Calculated properties

TiVSi in No. 129 | PBE | cell volume per atom 14.5 Å3/atom
ScNi4B2 in Cmmm | r2SCAN | cell volume per atom 10.2 Å3/atom
RbTaB₂O₆ in No. 31 | r2SCAN | cell volume per atom 14.0 Å3/atom
Na₄FeO₂F₃ in No. 164 | r2SCAN+U | cell volume per atom 11.3 Å3/atom
CsNiCl₃ in No. 194 | PBE | cell volume per atom 28.1 Å3/atom; vs measured: volume = 25.93 Å³/atom (100 K, diffraction)
ScAlF₆ in No. 225 | PBE0 | cell volume per atom 13.9 Å3/atom
CaYb2WO6 in P21/c | PBE | cell volume per atom 13.1 Å3/atom
Fr₄MnO₄F in No. 11 | r2SCAN+U | cell volume per atom 29.1 Å3/atom